DFT results

| crystal | space group | case | method | remark | result | experiment |
|---|---|---|---|---|---|---|
| body-centered cubic elemental tin | - | - | DFT-PBE | - | electronic DOS in a window of about ±0.2 eV centered on the Fermi energy 0.600 states/eV per atom; mean magnitude of the group velocity on the Fermi surface 14.30 10⁵ m/s; direction-averaged Drude plasma frequency 11.08 eV; orientationally averaged ρλ figure of merit 5.993 10⁻¹⁶ Ω m²; ΔE with respect to the β-tin structure 26.01 meV atom⁻¹ | - |
| MnFe2Si | Fm-3m | +1% uniaxial strain along [111] | DFT-PBEsol | - | total magnetic moment per atom 0.75 μB per atom | unstrained MnFe2Si (L2_1, Fm-3m): saturation moment per atom 0.6 μB (5 K, bulk, prepared at 900 C) |
| MgB2TiO6 | R-3 | - | HSE03 | - | theoretical band gap 4.43 eV | - |
| ordered Ga$_4$Sn$_{0.5}$Ge$_{0.5}$O$_8$ | P$\bar{1}$ | -2% biaxial strain in the (010) plane | GFN1-xTB (tight binding) | - | ΔE vs. the undeformed cell 5.210 meV atom⁻¹; average in-plane stress (tensile positive) -3.610 GPa | - |
| cubic zirconium oxide sulfide | - | - | DFT-PBE | - | theoretical lowest direct band-gap energy E$_{dir}$ 3.089 eV | - |
| ordered Ca$_{0.5}$Sr$_{0.5}$O | P4/mmm | - | DFT-PBEsol | - | ρ 4.309 g/cc; mean nearest-neighbor separation 2.485 angstrom; a 3.519 angstrom; unit-cell parameter c 4.971 angstrom; mean Sr-site bond distance (CN = 5) 2.487 angstrom | - |
| ordered SnS$_{0.75}$Se$_{0.25}$ | Cmmm | +2.25% biaxial strain in the (001) plane, other dimensions held | DFT-PBEsol | - | ΔE vs. the undeformed cell 10.00 meV atom⁻¹; average in-plane stress (tensile positive) 2.845 GPa | - |
| AgCuAl intermetallic | R3m | - | SevenNet-l3i5 (machine-learned potential) | - | volume per atom 15.1 Å^3/atom | - |
| manganese metatitanate-II | - | -2.25% biaxial strain in the (0001) plane | DFT (LDA) | - | largest local magnetic moment (spin contribution) 4.311 μB | unstrained MnTiO3 (R3c): ordered moment 3.9 μB (for Mn, at 2 K, by neutron diffraction) |
| AlB$_2$N$_3$ | Cmc2$_1$ | at 8 GPa | DFT-PBE | doubtful | m$_h$* (harmonic average over directions) 1.206 m_0 | - |
| rutile tin(IV) oxide | - | at 8 GPa | BLYP+D3 | - | m$_h$* (harmonic average over directions) 1.478 m_0 | - |
| NaLaSn$_2$O$_6$ (sodium lanthanum tin oxide) | Pmm2 | - | MACE-MPA-0 (machine-learned potential) | - | K$_0$ 145 GPa | - |
| Ni$_3$PtGe$_2$Si$_2$ | Pm | - | SevenNet-l3i5 (machine-learned potential) | - | volume per atom 13.7 Å^3/atom | - |
| SrAl$_2$HfO$_6$ (strontium aluminum hafnium oxide) | R32 | - | DFT-PBEsol | - | effective mass of electrons 0.65 m_0 | - |
| ordered NiSn$_{0.75}$Si$_{0.25}$ | Pm | - | MACE-MPA-0 (machine-learned potential) | - | ΔH$_f$ -0.23 eV per atom | - |
| Hf$_5$CN$_4$ | I4/mmm | -3% uniaxial strain along [110] | DFT-PBE | - | volume per atom 11.6 Å^3/atom | - |
| nickeline (nickel monoarsenide) | P6$_3$/mmc | at 2.5 GPa | DFT-PBEsol | - | electronic DOS in a window of about ±0.2 eV centered on the Fermi energy 0.572 states/eV per atom; mean magnitude of the group velocity on the Fermi surface 5.325 10⁵ m/s | - |
| ordered Sr$_{1.5}$Ca$_{1.5}$AuZn$_{0.5}$Hg$_{0.5}$ | Amm2 | -1.2% biaxial strain in the (001) plane | DFT-PBEsol | - | a 4.293 angstrom; unit cell dimension b 11.61 angstrom; unit-cell parameter c 11.88 angstrom; ρ 5.847 g/cc; mean nearest-neighbor separation 3.144 angstrom; shortest Au–neighbor distance in the first coordination shell 2.960 angstrom | - |
| yttrium monoaluminate | R32 | -1% uniaxial strain along [0001] | DFT-PBEsol | doubtful | m$_h$* (harmonic average over directions) 1.686 m_0 | - |
| SnZn$_3$O$_4$ (tin zinc oxide) | Cm | - | DFT-PBE | doubtful | m$_h$* (harmonic average over directions) 1.558 m_0 | - |
| ordered PbSe$_{0.5}$Te$_{0.5}$ | P3m1 | - | PET-OMat-S (machine-learned potential) | without LO-TO splitting | highest optical phonon frequency at Γ 113 cm-1 | - |
| SnHfSi$_2$O$_8$ | P2 | - | HSE06@PBE | - | theoretical band gap 5.44 eV | - |
| cubic sodium tungsten bronze W$_4$Na$_3$O$_{12}$ | Im$\bar{3}$m | - | DFT (r2SCAN) | - | volume per atom 12.1 Å^3/atom | - |
| ordered Sn$_{0.5}$Ge$_{0.1}$Si$_{0.4}$ | Imm2 | -3% biaxial strain in the (001) plane, other dimensions held | HSE06@PBE | - | theoretical lowest direct band-gap energy E$_{dir}$ 1.318 eV | - |